Simulation summary

Q: What does PBE+U give for Na2V2O3F2 in C2/m, no. 12?
A: The average volume per atom is 16.2 Å³ per atom.

Q: What does r2SCAN+rVV10 give for W2Se3S in Cm, no. 8 (biaxial ε_∥ = +1.5%, (100) plane)?
A: The computed minimum direct energy gap is 1.540 eV.

Q: What does PBEsol0 give for Mg3FeSi2O8 in Pmc2_1, no. 26?
A: The computed energy band gap is 4.29 eV.

Q: What does PBE give for HfGeSi2O8 in I-4m2, no. 119?
A: The conduction-band effective mass is 0.35 m₀.

Task: estimate the r2SCAN result for Hg2STe in P-4m2, no. 115.
Answer: enthalpy of formation -0.18 eV/atom

Q: What does PBE+U give for Cu2SbNi3O8 in P6_3mc, no. 186?
A: The average volume per atom is 10.8 Å³ per atom.

Q: What does PBEsol give for Co2Ni3Si10 in Immm (+1.6% uniaxial strain along [010])?
A: The maximum distance from Si to its first-shell neighbors is 2.762 angstrom and the ⟨ε_⊥⟩ is -0.565 %.

Task: estimate the PET-OMat-S (machine-learned potential) result for CuCd in Pm-3m, no. 221 (biaxially strained by +1.5% in the (001) plane, cell otherwise fixed).
Answer: wavenumber of the lowest-lying optical phonon at the Brillouin zone centre (negative if imaginary) 141.9 1/cm

Q: What does PBE give for In3GaP4 in Cm (+1.5% biaxial strain in the (001) plane)?
A: The average volume per atom is 25.4 Å³ per atom.

Task: estimate the CHGNet 0.3.0 (machine-learned potential) result for B2 ScRu (biaxial ε_∥ = -1.5%, (001) plane).
Answer: average volume per atom 16.4 Å³ per atom
Experimentally, unstrained ScRu (Pm-3m) has a volume of 16.43 Å³/atom (diffraction).

Q: What does PBE give for CdHgS2 in P4/mmm, no. 123?
A: The density of states within about 0.2 eV of the Fermi energy is 0.262 states/eV per atom, the ⟨v_F⟩ is 4.862 10⁵ m/s, the modulus of rigidity (Hill average) is 24.10 GPa, the E_VRH is 64.80 GPa, the elastic stiffness constant C11 is 104.7 GPa and the elastic stiffness constant C12 is 48.29 GPa.

Q: What does PET-OMat-S (machine-learned potential) give for Li2In in Cmcm, no. 63?
A: The compression modulus is 28 GPa.

Task: estimate the r2SCAN result for shandite-type Ni3In2S2 (+1.5% [0001] uniaxial strain).
Answer: density of states within about 0.2 eV of the Fermi energy 0.439 states/eV per atom

Task: estimate the r2SCAN result for a freestanding sheet of Mo2SSe3 (in-plane strain: -0.8%, biaxial).
Answer: computed minimum direct energy gap 1.657 eV

Q: What does PBE give for GaAlBAs3 in P3m1 (+0.8% biaxial strain in the (0001) plane) (remark: without LO-TO splitting)?
A: The highest phonon wavenumber at q = 0 (without LO–TO splitting) is 611 1/cm.

Task: estimate the PBE result for AgCu3Au2Sn2 in Amm2, no. 38.
Answer: calculated density 11.12 g/cm³, average distance from each atom to its closest neighbor 2.797 angstrom, unit-cell parameter a 4.429 angstrom, lattice parameter b 6.074 angstrom, lattice constant c 10.32 angstrom and average distance from the Au site to its 12 nearest neighbors 2.909 angstrom

Task: estimate the PBE result for Hf3Ti3NiAl2 in Amm2, no. 38.
Answer: enthalpy of formation -0.29 eV/atom

Q: What does PBEsol give for wurtzite beryllia (+0.8% [0001] uniaxial strain)?
A: The ⟨ε_⊥⟩ is -0.123 %.

Q: What does PW91 give for orthorhombic PVO4 in Cmcm, no. 63 (remark: not the ground state)?
A: The net spin moment is 0.33 Bohr magnetons per atom.

Task: estimate the GFN1-xTB (tight binding) result for Al4NPAs2 in Cm, no. 8.
Answer: compression modulus 67 GPa

Task: estimate the r2SCAN result for Sr2HfNbO6 in P4/mmm.
Answer: unit-cell parameter a 4.076 angstrom, lattice constant c 8.169 angstrom, calculated density 6.640 g/cm³, average distance from each atom to its closest neighbor 2.198 angstrom, minimum distance from O to its nearest neighbors 2.016 angstrom and maximum distance from O to its first-shell neighbors 2.068 angstrom

Q: What does LAK give for PbWO5 in I4mm, no. 107 (remark: doubtful: it includes the strain energy of another functional's geometry)?
A: The enthalpy of formation is -1.51 eV/atom.

Task: estimate the r2SCAN result for GeSc2Se2Te2 in I-4m2, no. 119.
Answer: computed minimum direct energy gap 0.512 eV

Task: estimate the PET-OMat-S (machine-learned potential) result for TiSi2 in Fm-3m (remark: doubtful: the cell is unstable against strain in DFT).
Answer: elastic stiffness constant C11 35.26 GPa, elastic stiffness constant C12 128.6 GPa and elastic stiffness constant C44 3.70 GPa